According to SevenNet-l3i5 (machine-learned potential), LiCoAs (P4/nmm) has a volume per atom of 14.4 Å3/atom.
According to Stillinger-Weber (force field), Cd2HgS2Se (P3m1) has a Hill-averaged shear modulus G_H of 32.11 GPa, a Hill-averaged Young's modulus of 81.45 GPa, a C11 of 104.0 GPa, a C12 of 36.20 GPa, a C13 of 34.40 GPa and a C33 of 109.7 GPa.
According to rigid-ion Morse (force field), zirconia (P4_2/nmc) (+3.6% biaxial strain in the (001) plane) (remark: doubtful; without LO-TO splitting) has a highest Γ-point phonon frequency of 730 cm^-1. When unstrained ZrO2 (tetragonal, P42/nmc) is measured, the highest zone-centre phonon is 648 cm⁻¹ (powder, Raman spectroscopy).
At the PBE+D3(BJ) level, ordered WS1.25Se0.75 (P1) shows a volume per atom of 18.4 Å3/atom.